DFT results

Q: What does vdW-DF3-opt1 give for the (010) surface of Zr2CoNi (space group P21/m) (8.0 Å film)?
A: The E_vac − EF is 4.17 eV.

Q: What does HSE06 give for a neutral oxygen monovacancy in Cs2IrPdO6 (space group #164) (supercell of 30 atoms) (remark: not the ground state)?
A: The computed maximum gap around the Fermi energy is 0.596 eV, the computed electronic gap between occupied and empty levels is 0.596 eV, the net μ_spin per cell is 7 μB and the max. atomic spin moment ms is 1.351 μB.

Task: estimate the HSE06 result for CaPd6As4 (space group #187).
Answer: electronic DOS in a window of about ±0.4 eV centered on the Fermi energy 0.398 states/eV per atom

Task: estimate the PBEsol result for the (110) ordered NaCl0.8Br0.2 surface (space group #12) (7.6 Å thick film).
Answer: E_vac − E_VBM 6.37 eV

Q: What does r²SCAN give for the (100) PuPt2Si2 surface (space group #129) (4.2 Å thick film) (remark: not the ground state)?
A: The E_vac − EF is 4.30 eV.

Q: What does HSE06 give for the (100) NbCu2 surface (space group #139) (8.1 Å thick film)?
A: The electronic DOS in a window of about ±0.2 eV centered on the Fermi energy is 0.613 states/eV per atom.

Q: What does HSE06 give for the (100) AgAl surface (space group #123) (7.1 Å thick film) (remark: doubtful: it includes the strain energy of another functional's geometry)?
A: The surface formation energy is 0.91 J/m2.

Task: estimate the r²SCAN result for the (110) AgSn4Se5 surface (space group #87) (6.5 Å thick film).
Answer: mean nearest-neighbour (NN) spacing 2.686 Å, film thickness measured between the outermost atomic centers 4.899 Å and shortest nearest-neighbor distance 2.574 Å

Q: What does r²SCAN give for a neutral bromine monovacancy in CsInBr2 (space group #15) (supercell size: 32 atoms, reference: pure elements)?
A: The formation enthalpy is 3.35 eV.

Q: What does PBEsol give for Ta16CaPd15 (space group #107)?
A: The electronic DOS in a window of about ±0.4 eV centered on the Fermi energy is 0.734 states/eV per atom.

Q: What does PET-MAD-S 1.6 (machine-learned potential) give for Y6Ga6Se2S (space group #12)?
A: The cell volume per atom is 22.0 Å3/atom.

Q: What does r²SCAN give for the (001) B20 NiSi surface (6.7 Å thick film)?
A: The E_vac − EF is 4.68 eV.
In the lab, NiSi (Pnma) shows a work function of 4.82 eV.

Q: What does PBEsol give for the (10-11) TaPd3 surface (space group #194) (13.2 Å thick film)?
A: The computed energy gap is 0.00 eV.

Task: estimate the r2SCAN+rVV10 result for aluminum at the cobalt position in CoPd3Si4 (space group #6) (1 out of 4).
Answer: electronic DOS in a window of about ±0.4 eV centered on the Fermi energy 0.280 states/eV per atom

Q: What does SevenNet-l3i5 (machine-learned potential) give for SrH2F4 (space group Fddd)?
A: The cell volume per atom is 12.9 Å3/atom.

Task: estimate the PBEsol result for Be substituting for Fe in hcp Fe (space group P63/mmc) (1 in 36) (remark: doubtful: it relaxed to a cell whose proportions differ from the given one's by over 8%).
Answer: electronic DOS in a window of about ±0.4 eV centered on the Fermi energy 1.208 states/eV per atom, electron spin polarization in an energy window around EF 1.64 %, net μ_spin per cell 3.004 μB and max. atomic spin moment ms 0.939 μB

Task: estimate the r²SCAN result for the (110) VW2Cr3 surface (space group #123) (4.2 Å thick film).
Answer: electronic DOS in a window of about ±0.2 eV centered on the Fermi energy 1.458 states/eV per atom

Task: estimate the PBEsol result for CoTi2Si2 (space group #127).
Answer: electronic DOS in a window of about ±0.2 eV centered on the Fermi energy 0.508 states/eV per atom, Hill shear modulus 121.3 GPa, modulus of elasticity (Hill average) 297.3 GPa, C11 316.0 GPa, C12 132.4 GPa and C13 109.4 GPa

Q: What does HSE06 give for the (010) Sc2S3 surface (space group #70) (7.7 Å thick film)?
A: The electron affinity is 3.91 eV.

Q: What does r²SCAN give for the (100) YMnNiGe2 surface (space group #119) (4.0 Å thick film)?
A: The E_vac − EF is 3.76 eV.

Q: What does PBEsol give for the (110) ScHfRhCo surface (space group #216) (6.7 Å thick film)?
A: The E_vac − EF is 4.08 eV.

Q: What does r2SCAN+rVV10 give for rhenium at the tantalum position in rhombohedral double perovskite Ba2BiTaO6 (1 out of 4)?
A: The net μ_spin per cell is 2 μB and the max. atomic spin moment ms is 1.100 μB.

Task: estimate the r2SCAN+SOC result for vanadium at the tantalum position in TaRe3S4Te4 (space group #160) (1 out of 4).
Answer: electronic DOS in a window of about ±0.4 eV centered on the Fermi energy 0.387 states/eV per atom

Q: What does HSE12 give for a neutral cobalt monovacancy (site 3 of 3) in Co5Ge (space group #65) (supercell of 36 atoms) (remark: doubtful: the cells may be in different spin or electronic states, so their differences needn't come from the stated change)?
A: The electronic DOS in a window of about ±0.4 eV centered on the Fermi energy is 0.147 states/eV per atom, the electron spin polarization in an energy window around EF is 59.32 %, the net μ_spin per cell is 52.9 μB and the max. atomic spin moment ms is 2.291 μB.

Q: What does HSE06 give for S substituting for Se (site 2 of 2) in MgSe (space group Pmmn) (4.17% S)?
A: The computed maximum gap around the Fermi energy is 3.563 eV and the computed electronic gap between occupied and empty levels is 3.563 eV.
Experiment gives undoped MgSe (zinc blende, F-43m) a band gap of 4.05 eV (300 K).

Task: estimate the r2SCAN+D3(BJ) result for the (100) surface of Y2ScInN4 (space group Pmm2) (11.9 Å film).
Answer: electron affinity 2.11 eV

Q: What does PBEsol give for V6Cr4MoIn (space group #71)?
A: The electronic DOS in a window of about ±0.4 eV centered on the Fermi energy is 0.875 states/eV per atom, the Hill shear modulus is 61.80 GPa, the modulus of elasticity (Hill average) is 169.0 GPa, the highest phonon frequency at q = 0 for the cell used in the calculation is 320.9 cm⁻¹, the V6Cr5In–V6Mo5In mixing energy (Immm endmembers as reference) is 13.60 meV atom⁻¹ and the ν_VRH is 0.367.

Q: What does HSE06 give for the (110) surface of Sr2V2O7 (space group C2/m) (17.6 Å film)?
A: The computed energy gap is 4.97 eV.
In experiments on bulk Sr2V2O7 (P-1), the band gap is 2.97 eV (powder, UV-visible absorption edge).

Task: estimate the r²SCAN result for gallium at the titanium position (site 1 of 3) in Li4Ti5O12 (space group #15) (1 out of 10).
Answer: computed maximum gap around the Fermi energy 2.002 eV and computed electronic gap between occupied and empty levels 0.975 eV
Experimentally, Li4Ti5O12 (alloy, Fd-3m) has a band gap of 3.14 eV (film, 295 K, spectroscopic ellipsometry).

Task: estimate the rMS-RPBEl result for platinum at the nickel position in MnNiN2 (space group #122) (1 out of 8).
Answer: electronic DOS in a window of about ±0.4 eV centered on the Fermi energy 0.674 states/eV per atom

Q: What does EAM (force field) give for the (110) surface of Ag3Al7 (space group C2/m) (8.7 Å film)?
A: The surface formation energy is 1.11 J/m2.

Task: estimate the PBEsol0 result for Li12Ta3BiO16 (space group #160).
Answer: computed energy gap 5.05 eV